- CaTiP2O8 in C2/m: MACE-MPA-0 (machine-learned potential) lowest optical-branch frequency at the BZ center (negative for an imaginary mode) 60.94 cm⁻¹
- hexagonal Ge3Pb2C3 in P-6m2: r2SCAN+rVV10 (remark: doubtful: two programs disagree under rev-vdW-DF2) unit-cell edge length c 14.07 Å
- orthorhombic C4H12Ge in Pnma: r2SCAN+D3(BJ) mean atomic volume 9 Å³ per atom
- hexagonal MgY2SnO6 in P-6m2: HSE06 formation energy from the elements -2.9 eV atom⁻¹
- trigonal Cd3ZnS3Te in P3m1, [11-20] axis strained by +2%, remaining dimensions unchanged: r²SCAN strain-induced change in total energy 1.983 meV/atom, σ_uniaxial (tensile > 0) 1.474 GPa
- tetragonal Ti3Mo5 in P4/mmm, biaxial ε_∥ = -1.2%, (110) plane: HSE03 mean atomic volume 15 Å³ per atom
- trigonal Ti3MoPd2 in P-3m1, at 16 gigapascals: EAM (force field) mean atomic volume 15 Å³ per atom
- tetragonal Hf2VGe2 in P4/mbm: r²SCAN lattice constant a 6.714 Å, unit-cell edge length c 3.807 Å, mass density 10.71 g/cm³, mean NN distance 2.594 Å
- trigonal MoHf2Se3Te3 in P3m1, in the MoW2Se3Te3 lattice: vdW-DF-cx density of electronic states g(E) within roughly 0.2 eV on either side of the Fermi level 0.339 states/eV per atom
- orthorhombic BeSiN2, biaxial ε_∥ = -1.5%, (010) plane: HSE06 mean atomic volume 8 Å³ per atom; vs measured: unstrained BeSiN2 (Pna21): volume 8.36 Å³/atom (diffraction)
- ε-Cu3Sn in Pmmn, +1.2% uniaxial strain parallel to [010]: GGA-PBEsol density of electronic states g(E) within roughly 0.2 eV on either side of the Fermi level 0.265 states/eV per atom, strain-induced change in total energy 0.475 meV/atom, σ_uniaxial (tensile > 0) 1.104 GPa
- LaCo6As2 in P4/mmm: PET-OMat-S (machine-learned potential) C44 68.84 GPa, ν_H 0.322, longitudinal sound velocity v_l (polycrystalline) 4.725 km s⁻¹, transverse wave speed c_T in a polycrystalline solid 2.422 km s⁻¹, Debye temperature Θ_D from the average sound velocity 330.1 K